First-principles data

* LaCr2Si2C [P4/mmm, no. 123], +0.5% strain applied along the [001] axis: r²SCAN mean transverse strain -0.077 %
* AgHg2TlSe2S2 [Cm, no. 8]: HISS electron effective mass 0.07 electron masses
* AgAu5Sn2 [I4/mmm, no. 139]: r²SCAN volume 19.0 Å³ per atom
* Mg3Zn3S2Te4 [P3m1, no. 156]: AK13 mean electronic relative permittivity 5.037, long-wavelength refractive index (mean over directions) 2.244
* CaGe [Cmcm, no. 63], +3% equibiaxial strain in (001): r²SCAN lattice constant a 4.692 Å, lattice constant b 11.10 Å, lattice constant c 3.960 Å, density 3.631 g/cm³, mean distance to the nearest neighbour 2.866 Å, shortest distance from Ge to its first shell of neighbours 2.587 Å; vs measured: CaGe (Cmcm): a = 4.57, b = 10.832, c = 3.998 Å (single crystal, 200 K, single-crystal X-ray diffraction, on the paper's own axes)
* Y2ZnNi3 [R-3m]: r²SCAN density of states within about 0.2 eV of the Fermi level 0.668 states/eV per atom
* Na2SrSiO4 [I-42m, no. 121]: HISS computed band gap 6.67 eV
* AlNbO4 [I41md, no. 109], +2.25% [001]/[100] shear strain: HSE computed smallest direct gap 3.767 eV, energy relative to the unstrained cell 2.006 meV/atom, shear stress 2.763 GPa
* Ru2IrNi2Al5 [P4mm, no. 99]: PBEsol+DMFT largest lasting moment of a d shell in the paramagnet 0.081 μB, largest instantaneous moment of a d shell 1.366 μB, mass enhancement of the quasiparticles 1.139
* LiRh2Ge [Fm-3m, no. 225], at the lattice parameters of LiCu2Ge: WC computed band gap 0.00 eV
* Al4CuIr [I422, no. 97]: PET-OMAD-S (machine-learned potential) (remark: doubtful: the cell and its end members may not have kept one structure) energy of mixing from Al2Cu and Al2Ir in the I4/mcm structure -6.773 meV/atom
* V3Cu [Cmmm, no. 65], under 10 GPa pressure: HSE computed band gap 0.00 eV